Computed values

Stillinger-Weber (force field) run on Hg5Se4Te in R3m (remark: without LO-TO splitting) finished: highest optical phonon frequency at Γ = 213 1/cm
r2SCAN+rVV10 run on FeTeMoO6 in P21212 (remark: not the ground state) finished: cell volume per atom = 13.0 Å³ per atom
r2SCAN meta-GGA run on CaSc2Te4 in I422, no. 97 finished: hole effective mass (harmonic mean over directions) = 0.665 mₑ
PET-OMat-S (machine-learned potential) run on TiB4 in Immm finished: ΔE_f = -0.24 eV atom⁻¹
r2SCAN meta-GGA run on NiAlPb in F-43m, no. 216 finished: elastic constant C44 = 35.44 GPa, VRH Poisson's ratio = 0.317, longitudinal acoustic velocity (polycrystalline average) = 4.039 km/s, speed of sound (shear waves, polycrystal) = 2.090 km/s, Debye characteristic temperature from elastic data = 263.9 K
r2SCAN-L run on Pt2Si3 in P6_3/mmc, no. 194 finished: ΔE_f = -0.39 eV atom⁻¹
GGA-PBEsol run on Ta2CoIrSi2 in P-4m2, no. 115 finished: calculated smallest valence-to-conduction band gap at the same k-point = 1.016 eV
HSE06 hybrid DFT run on Hg2MgSTe2 in I-4m2, +0.5% biaxial strain in the (110) plane finished: calculated smallest valence-to-conduction band gap at the same k-point = 0.940 eV, energy relative to the unstrained structure = 0.194 meV per atom, ⟨σ_∥⟩ (tension positive) = 0.208 GPa
SevenNet-0+D3(BJ) (machine-learned potential) run on C4H12F4O2Te2Sn2 in P-1, no. 2 finished: ΔE_f = -0.74 eV atom⁻¹
r2SCAN+D3(BJ) run on TaPtS4 in P2/m, no. 10 finished: ΔE_f = -0.76 eV atom⁻¹
rSCAN run on greenockite (CdS), -1% biaxial strain in the (10-10) plane finished: calculated smallest valence-to-conduction band gap at the same k-point = 1.496 eV [measured: unstrained CdS (P63mc): band gap = 2.42 eV (bulk)]
HSE06+D3 run on CSe2 in P4_2/mnm, no. 136 finished: lattice constant a = 5.824 angstrom, cell parameter along the c axis = 6.314 angstrom, density ρ = 2.636 g/cc, mean nearest-neighbor separation = 1.686 angstrom
BEEF-vdW run on BaBi4O6Br2 in I4/mmm, no. 139 finished: ΔE_f = -1.48 eV atom⁻¹
GGA-PBEsol run on Tl2CoSnTe4 in I-42m, no. 121 finished: cell volume per atom = 29.5 Å³ per atom
PET-OMat-S (machine-learned potential) run on Hg6S4SeTe in Cm, no. 8 finished: ΔE_f = -0.13 eV atom⁻¹
GGA-PBEsol run on Sr2ScIn3O8 in R-3m, no. 166 finished: arithmetic mean of the Voigt and Reuss shear moduli = 31.03 GPa, Young's modulus (Voigt–Reuss–Hill average) = 86.07 GPa, elastic constant C11 = 187.5 GPa, elastic constant C12 = 110.2 GPa, elastic constant C13 = 89.31 GPa
PET-OMat-S (machine-learned potential) run on Ti3Ir3Ge2Si in P-62m, no. 189 finished: elastic constant C44 = 75.91 GPa, VRH Poisson's ratio = 0.319, longitudinal acoustic velocity (polycrystalline average) = 5.266 km/s, speed of sound (shear waves, polycrystal) = 2.715 km/s, Debye characteristic temperature from elastic data = 366.1 K
BEEF-vdW run on WSn2S4Se2 in P3m1 finished: ΔE_f = -0.23 eV atom⁻¹
DFT-LDA run on Au5Ag4Sb in P3m1 finished: calculated bandgap = 0.00 eV
PBEsol+DMFT run on SnB2VO6 in R-3, no. 148 finished: calculated bandgap = 0.53 eV
SevenNet-0 (machine-learned potential) run on HfZrIr6B in F-43m, no. 216, +1.5% biaxial strain in the (001) plane finished: cell volume per atom = 15.1 Å³ per atom
PET-MAD-S 1.6 (machine-learned potential) run on Cu2HgGeSe3Te in Cm, no. 8 finished: ΔE_f = -0.25 eV atom⁻¹
HSE06+D3 run on In2Al2Ga2Te5Se in Cm, no. 8 finished: minimum first-shell distance around Ga = 2.429 angstrom, maximum first-shell Ga–neighbour separation r_max = 2.688 angstrom
HSE06 hybrid DFT run on Cs3ScF6 in Fm-3m, no. 225 finished: ΔE_f = -3.42 eV atom⁻¹
DFT-LDA run on H2Ca2O3 in P-3m1, no. 164 (remark: doubtful) finished: hole effective mass (harmonic mean over directions) = 1.328 mₑ
SevenNet-l3i5 (machine-learned potential) run on TaCoNi2 in I4/mmm, no. 139 finished: ΔE_f = -0.32 eV atom⁻¹
r2SCAN-L run on GaAl4N2As3 in I-4m2, at 12 GPa finished: cell volume per atom = 15.3 Å³ per atom
r2SCAN+D3(BJ) run on C12H12S4 in P2_1/c, no. 14, at 3 GPa finished: cell volume per atom = 8.8 Å³ per atom [measured: C12H12S4 (P21/c) at ambient pressure: volume = 10.66 Å³/atom (296 K, diffraction)]
r2SCAN meta-GGA run on Ti7C2N5 in C2/m finished: density of states N(E) averaged over approximately E_F ± 0.4 eV = 0.369 states/eV per atom
HSE06 hybrid DFT run on CsUAgSe3 in Cmcm, no. 63 finished: net magnetization = 0.33 Bohr magnetons per atom
rVV10 run on C6H16Al2Cl4N2 in P-1, +1% uniaxial strain along [010] finished: cell volume per atom = 11.1 Å³ per atom
GGA-PBEsol run on Ti2PtPdGa2 in P-6m2 finished: ΔE_f = -0.78 eV atom⁻¹